Computed values

RaSc2Se4 in Pnma was studied in HSE06, where its calculated least direct gap equals 1.83 eV.

Mn2Zn2As2Te in I-4m2 was studied in r²SCAN+rVV10, where its largest atomic moment equals 3.97 μB, its magnetisation equals 0.00 T and its lead of parallel spins over the best other order equals -436 meV per magnetic atom.

Within PBE+U, wurtzite MnO is found to have a calculated band gap of 1.04 eV. As measured, MnO (Fm-3m) has a band gap of 3.7 eV.

Within DD-r²SCANH with spin-orbit coupling, monoclinic La2TeI4 in C2/m is found to have a calculated band gap of 2.00 eV.

Within PBE, tetragonal ThSbTe in P4/nmm is found to have a net magnetic moment of 0.00 μB/atom.

Within r²SCAN+U+rVV10, monoclinic Rb2FeCrBr6 in Cc is found to have a formation energy of -1.35 eV/atom.

Within r2SCAN, trigonal CaCu2S2 in P-3m1 is found to have a density of 4.49 g/cm³, an energy above competing phases of 17 meV/atom and a cohesive energy of 4.26 eV/atom.

cubic Pd5Cu3 in Im-3m was studied in r2SCAN, where its density equals 10.90 g/cm³, its energy above competing phases equals 38 meV/atom, its cohesive energy equals 4.08 eV/atom and its states at Fermi level equals 0.73 per eV per atom.

elpasolite Cs2KVF6 was studied in PBE, where its volume equals 19.5 Å³/atom. Measurements on it find a volume of 18.51 Å³/atom (diffraction).

Within r2SCAN, HfZrP in P63mc is found to have a volume of 20.7 Å³/atom.

Within r2SCAN, rhombohedral V3Mo3Ge2 in R32 is found to have a volume of 14.1 Å³/atom.

orthorhombic ThCl2F2 in Pnma was studied in r²SCAN+rVV10, where its formation energy equals -3.52 eV/atom.

Within HSE06, Al(SO4)F in P212121 is found to have a net magnetic moment of 0.00 μB/atom.

Within r2SCAN, Mo3Se4 in R-3 is found to have a net magnetic moment of 0.00 μB/atom.

Within r2SCAN, trigonal Na2TiF6 in P-31c is found to have a density of 2.85 g/cm³ and a cohesive energy of 4.80 eV/atom. When Na2TiF6 (hexagonal, P-3m1) is measured, the density is 2.78 g/cm³.

Within vdW-DF-cx, monoclinic BiBr3 in C2/m is found to have a formation energy of -0.72 eV/atom. Experimentally, BiBr3 (P21/c) has a formation enthalpy of -66 kcal/mol (298 K).